Calculated properties

Compound & Symmetry & System & Method & Remark & Result & measured \\
\hline
Y$_{2}$Cl$_{2}$I$_{3}$Br & #1 & - & PBE0-1/3 & - & theoretical band gap 5.3 eV & - \\
Na3Ta2BiO9 & P-3m1 & - & SCAN & doubtful: it includes the strain energy of another functional's geometry & formation energy -2.3 eV/atom & - \\
K$_{2}$NaBi & #194 & -2% equibiaxial strain in (0001) & r2SCAN+D3(BJ)-ATM & - & volume 37 Å³/atom & - \\
SrFePtP2 & I-4m2 & - & PBEsol+DMFT & - & largest lasting moment of a d shell in the paramagnet 0.665 μB; largest instantaneous moment of a d shell 1.849 μB; mass enhancement of the quasiparticles 1.488 & - \\
SrBaCu$_{2}$As$_{2}$ & #164 & - & r²SCAN & - & lattice constant a 4.290 Å; lattice constant c 8.910 Å; density 5.869 g/cm³; mean distance to the nearest neighbour 2.761 Å & - \\
Bi$_{12}$SnO$_{20}$ & #197 & -2.4% [111] uniaxial strain & PBEsol & - & lowest optical phonon at the zone centre (negative if imaginary) 46.28 cm⁻¹ & - \\
Li$_{3}$PTeSe$_{3}$ & #8 & +0.75% equibiaxial strain in (100) & r²SCAN & - & lattice constant a 8.619 Å; lattice constant b 8.666 Å; lattice constant c 6.782 Å; density 3.482 g/cm³; mean distance to the nearest neighbour 2.376 Å; shortest distance from Te to its first shell of neighbours 2.462 Å & - \\
Ba & #229 & - & HSE06 & - & volume 67 Å³/atom & volume 62.50 Å³/atom (5 K, diffraction) \\
SnO & #31 & -2% equibiaxial strain in (001) & HSE06 & - & theoretical band gap 1.9 eV & unstrained SnO (P4/nmm): band gap 0.7 eV \\
InAl$_{3}$Sb$_{4}$ & #25 & -1.6% [100] uniaxial strain & LDA & - & energy relative to the unstrained cell 1.844 meV/atom; uniaxial stress, positive in tension -1.231 GPa & - \\
In$_{4}$Al$_{2}$P$_{3}$Sb$_{3}$ & #156 & -0.8% [11$\bar{2}$0] uniaxial strain & MACE-MPA-0 (machine-learned potential) & without LO-TO splitting & highest zone-center phonon frequency 399 cm-1 & - \\
Zr$_{2}$Ta$_{2}$Au & #139 & - & PBEsol & - & density of states within about 0.2 eV of the Fermi level 0.965 states/eV per atom; shear modulus (Hill average) 48.53 GPa; Young's modulus (Hill average) 131.8 GPa; elastic constant C11 223.0 GPa; elastic constant C12 120.9 GPa; elastic constant C13 135.1 GPa & - \\
Mg$_{4}$Zn$_{4}$S$_{7}$Se & #156 & - & PET-OMat-S (machine-learned potential) & - & volume 22 Å³/atom & - \\
Ga$_{2}$Sb$_{4}$N$_{3}$As$_{3}$ & #25 & - & LDA & - & density of states within about 0.4 eV of the Fermi level 0.242 states/eV per atom & - \\
Cu2Ge4SbAs5 & Cm & - & PBEsol & - & density of states within about 0.4 eV of the Fermi level 0.191 states/eV per atom; shear modulus (Hill average) 31.30 GPa; Young's modulus (Hill average) 81.42 GPa; highest zone-centre vibration of the computed cell 261.4 cm⁻¹; energy of mixing from CuGe2As3 and CuGe2Sb3 in the Imm2 structure 15.96 meV/atom; Poisson's ratio (Hill average) 0.301 & - \\
Ti$_{2}$HfZn & #139 & - & r²SCAN & - & density of states within about 0.2 eV of the Fermi level 0.912 states/eV per atom; mean Fermi velocity 2.256 10⁵ m/s; Drude plasma energy (mean over directions) 2.678 eV; Drude plasma energy (in the basal plane) 2.710 eV; Drude plasma energy (along c) 2.612 eV; resistivity times mean free path, ρλ (mean over directions) 19.64 10⁻¹⁶ Ω m² & - \\
MgBe$_{2}$SeS$_{2}$ & #9 & -2.4% [001] uniaxial strain & r²SCAN & - & lowest optical phonon at the zone centre (negative if imaginary) 93.33 cm⁻¹ & - \\
Y$_{3}$RuNi$_{2}$ & #123 & - & PBEsol & - & density of states within about 0.2 eV of the Fermi level 0.535 states/eV per atom; shear modulus (Hill average) 43.17 GPa; Young's modulus (Hill average) 113.5 GPa; elastic constant C11 182.5 GPa; elastic constant C12 56.41 GPa; elastic constant C13 69.75 GPa & - \\
PtAgBi2 & P-3m1 & - & mBEEF & - & density of states within about 0.4 eV of the Fermi level 0.348 states/eV per atom & - \\
TiWCr$_{2}$ & #225 & - & r²SCAN & - & density 10.28 g/cm³; mean distance to the nearest neighbour 2.602 Å; lattice constant a 6.009 Å; mean distance from the Ti site to its 8 nearest neighbours 2.602 Å & - \\
SrCrO$_{4}$ & #141 & constrained to the CaCrO$_{4}$ lattice & PBEsol & - & theoretical band gap 2.3 eV & unstrained SrCrO4 (P21/c): band gap 2.44 eV \\
W$_{2}$TaMo$_{3}$ & #35 & - & r²SCAN & - & volume 16 Å³/atom & - \\
rock-salt CdS & - & - & PBEsol on HSE06 bands + SOC & doubtful & electron mobility at 300 K (mean over directions) 196.0 cm²/(V s); electron mobility at 300 K (in the strained plane, on average) 196.0 cm²/(V s); electron mobility at 300 K (normal to the strained plane) 196.0 cm²/(V s); hole mobility at 300 K (mean over directions) 26.90 cm²/(V s); hole mobility at 300 K (in the strained plane, on average) 26.90 cm²/(V s); hole mobility at 300 K (normal to the strained plane) 26.90 cm²/(V s) & CdS (P63mc): electron mobility 250 cm²/(V s) (295 K); CdS (hexagonal, P63mc): hole mobility 50 cm²/(V s) (300 K, highest reported) \\
Mg$_{2}$CdZnTe$_{4}$ & #156 & - & B1WC & - & theoretical smallest direct gap 2.003 eV & - \\
IrCoCuAl & F-43m & - & r²SCAN & - & volume 13 Å³/atom & - \\
In2GaAl2As5 & R3m & - & r²SCAN & - & theoretical smallest direct gap 0.628 eV & - \\
CuCdZnO$_{3}$ & #164 & - & PBEsol & - & lowest optical phonon at the zone centre (negative if imaginary) -115.8 cm⁻¹ & - \\
seifertite (SiO2) & Pbcn & - & PBEsol & - & static dielectric constant 11 & SiO2 (amorphous, quartz glass): static permittivity 3.8 \\
δ′-NbN & #194 & +0.8% [0001] uniaxial strain & LDA & without LO-TO splitting & highest zone-center phonon frequency 668 cm-1 & - \\
RbGaBr$_{3}$ & #12 & - & r²SCAN & without LO-TO splitting & highest zone-center phonon frequency 311 cm-1 & - \\
MgAg$_{2}$SiSe$_{4}$ & #121 & +3% [001] uniaxial strain & PBEsol & without LO-TO splitting & highest zone-center phonon frequency 406 cm-1 & - \\
Ca$_{2}$CdTe$_{3}$ & #164 & - & PET-MAD-S 1.6 (machine-learned potential) & - & lowest optical phonon at the zone centre (negative if imaginary) 54.73 cm⁻¹ & - \\